First-principles data

PBEsol+U predicts that rhombohedral CaCeRu2O6 [R32] (at a pressure of 2 GPa) has a net spin moment of 0.2 Bohr magnetons per atom.

LAK gives tetragonal Ba2TiTaO6 [P4/mmm] (using the Ba2HfTaO6 cell parameters) a net spin moment of 0.1 Bohr magnetons per atom.

PBEsol predicts that tetragonal Fe3Co3Zn2C2 [P4mm] (+1% (001) biaxial strain) has a net spin moment of 0.5 Bohr magnetons per atom.

RPBE gives rhombohedral LaYCr2O6 [R3] (at a pressure of 7.5 GPa) a net spin moment of 0.0 Bohr magnetons per atom.

MS2 predicts that L12 Pt3Mn [Pm-3m] has a net spin moment of 1.1 Bohr magnetons per atom. In the lab, it shows a saturation moment per atom of 1.03 μB (Cu3Au type, 77 K).

PBEsol gives rock-salt europium(II) sulfide [Fm-3m] (under uniaxial strain of +0.8% in the [111] direction) a net spin moment of 3.5 Bohr magnetons per atom. As measured, unstrained EuS (rock-salt, Fm-3m) has a saturation moment per atom of 3.44 μB.

WC predicts that L11 PtCo has a net spin moment of 1.1 Bohr magnetons per atom. In experiments on PtCo (tetragonal, P4/mmm), the saturation moment per atom is 1.18 μB.

PW91 predicts that CoPdCu [P-3m1] (+0.75% biaxial strain in the (0001) plane) has a net spin moment of 0.6 Bohr magnetons per atom.

LAK predicts that cubic AgCuCoSn [F-43m] has a net spin moment of 0.4 Bohr magnetons per atom.

PBE predicts that monoclinic LiMoP2O8 [P2_1/c] (under uniaxial strain of -1.5% in the [100] direction) has a net spin moment of 0.1 Bohr magnetons per atom.

PBE predicts that a sheet of VW2S5Se (using the NbW2S5Se cell parameters) has a net spin moment of 0.0 Bohr magnetons per atom.

BLYP gives Fe2Co2Ni [R3m] a net spin moment of 1.8 Bohr magnetons per atom.

PBEsol gives Mn3Ni2AgP3 [Amm2] (-0.8% biaxial strain in the (001) plane) a net spin moment of 0.7 Bohr magnetons per atom.

HSEsol predicts that trigonal Ge2VSbS5 [P3m1] has a net spin moment of 0.2 Bohr magnetons per atom.

PBEsol predicts that Hg2CrO4 [I4/mmm] has a net spin moment of 0.1 Bohr magnetons per atom.

r2SCAN gives monoclinic Fe2Co3O5 [C2/m] a net spin moment of 1.7 Bohr magnetons per atom.

PBEsol gives tetragonal SrMnPb2 [I4/mmm] (remark: not the ground state) a net spin moment of 0.9 Bohr magnetons per atom.

AM05+U gives rhombohedral TiBiSc2O6 [R32] (at a pressure of 4 GPa) a net spin moment of 0.1 Bohr magnetons per atom.

PBEsol gives orthorhombic NbMnB4 [Pmmm] a net spin moment of 0.0 Bohr magnetons per atom.

PBEsol gives tetragonal FePt2Pd [P4/mmm] (remark: not the ground state) a net spin moment of 1.1 Bohr magnetons per atom.

PBE+U gives monoclinic K2Co3O4 [C2/c] a net spin moment of 0.0 Bohr magnetons per atom.

r2SCAN gives monoclinic Mn3Ni3Sn2 [Pm] a net spin moment of 0.6 Bohr magnetons per atom. Experiment gives Ni1.5Mn1.5Sn (alloy, Fm-3m) a saturation moment per atom of 1 μB (3 K, SQUID M(H) extrapolated from 7 T to zero field).

HSEsol gives trigonal Mn2Sb2Te5 [P-3m1] (applied [1-100]–[0001] shear of +3%) a net spin moment of 1.1 Bohr magnetons per atom.

PBE gives orthorhombic CoAgCu3 [Imm2] (ε = -1.5% along [010], all other strain components zero) a net spin moment of 0.3 Bohr magnetons per atom.